Calculated properties

mBEEF run on Ga6Al2As7Sb in Pmm2, no. 25, S incorporated on the As sublattice (site 3 of 4), 1 out of 14 (remark: doubtful: it includes the strain energy of another functional's geometry) finished: ΔE_sub = 0.7 eV
HSE06 run on Zr2TiCu, slab model of the (110) surface, about 11 Å thick, with gold in place of the outermost copper finished: work function Φ = 4.1 eV
r2SCAN run on WRu2Ga (110) in P4/mmm, no. 123, 8.4 Å thick finished: mean nearest-neighbor separation = 2.557 angstrom, distance between the top and bottom atomic planes of the slab = 6.996 angstrom, minimum interatomic distance = 2.520 angstrom
LDA run on Ti2Ge (101) in I4/mcm, no. 140, 15.6 Å thick finished: work function Φ = 3.7 eV
rev-vdW-DF2 run on WHfTe3S in Cm, no. 8 finished: electronic DOS in a window of about ±0.4 eV centered on the Fermi energy = 0.593 states/eV per atom
HSE06 run on Mg2Zn3S4Se (100) in Imm2, no. 44, 7.8 Å thick finished: ionization energy = 6.7 eV
HISS run on TaCo2Ni, slab model of the (100) surface, thickness ≈ 9 Å (remark: doubtful) finished: work function Φ = 4.4 eV
PBEsol run on Zr2Cu in I4/mmm, no. 139 finished: electronic DOS in a window of about ±0.2 eV centered on the Fermi energy = 0.609 states/eV per atom, mean Fermi velocity ⟨vF⟩ = 4.062 10⁵ m/s
PBEsol run on hexagonal HfB2 (10-11), 19.2 Å thick finished: electronic DOS in a window of about ±0.2 eV centered on the Fermi energy = 0.161 states/eV per atom
r2SCAN run on TiVW4N6 in Pm, no. 6 finished: lattice parameter a = 5.686 angstrom, lattice constant b = 2.803 angstrom, c-axis length = 7.514 angstrom
PBEsol run on MgVPd14 in P4/mmm, no. 123, neutral Pd vacancy defect (site 5 of 5), relative to the pure elements, supercell of 32 atoms finished: energy of formation = 1.6 eV
rev-vdW-DF2 run on In2GeSTe2 in I4mm, no. 107 finished: electronic DOS in a window of about ±0.2 eV centered on the Fermi energy = 0.475 states/eV per atom
OFR2 run on ScTiSi in P4/nmm, no. 129 finished: electronic DOS in a window of about ±0.4 eV centered on the Fermi energy = 0.857 states/eV per atom
LDA run on V2TiMoS8 in Pmm2, no. 25, P incorporated on the S sublattice (next to 2 Mo and 1 V), x_P = 12.5% finished: electronic DOS in a window of about ±0.4 eV centered on the Fermi energy = 0.558 states/eV per atom, DOS spin polarization near EF = -0.74 %, total magnetic moment per cell = 0.221 μ_B, largest local magnetic moment (spin contribution) = 0.131 μ_B
r2SCAN run on RbK3Au2P2 in Pm finished: lattice parameter a = 6.142 angstrom, lattice constant b = 6.258 angstrom, c-axis length = 6.261 angstrom
HSE12 run on AlB2P2As in I-4m2, no. 119 finished: calculated band gap = 1.6 eV
BEEF-vdW run on MgAg3Ga3 in R-3, neutral C interstitial, 28-atom cell, from the pure elements (remark: doubtful: it includes the strain energy of another functional's geometry) finished: energy of formation = 1.6 eV
PET-OMat-S+D3(BJ) (machine-learned potential) run on YScIn2N4 in P21/m, La substituting for Y, 1 in 4 finished: ΔE_sub = 1.3 eV
HSE06 run on rock-salt KBr (001), 9.8 Å thick finished: electron affinity = 1.3 eV [experiment: KBr (Fm-3m): electron affinity 0.9 eV (published photoelectric threshold minus luminescence-excitation gap)]
mBEEF run on TiCu2F8 in P-3m1, no. 164 finished: average volume per atom = 12 Å³/atom
BEEF-vdW run on Cu2MnSiS4 in I-42m, no. 121, neutral Cu antisite on the Si site, relative to the pure elements, supercell of 32 atoms (remark: doubtful: it includes the strain energy of another functional's geometry) finished: energy of formation = 1.7 eV
HSE06 run on CdIn2SiAs4 in I-42m, no. 121, neutral As vacancy defect, relative to the pure elements, supercell of 32 atoms (remark: doubtful: it includes the strain energy of another functional's geometry) finished: energy of formation = 3.0 eV
r2SCAN+SOC run on AuSn2Sb in R-3m, no. 166 finished: electronic DOS in a window of about ±0.2 eV centered on the Fermi energy = 0.395 states/eV per atom, mean Fermi velocity ⟨vF⟩ = 9.926 10⁵ m/s
MACE-MPA-0 (machine-learned potential) run on Fe2Si in P-3m1 finished: average volume per atom = 11 Å³/atom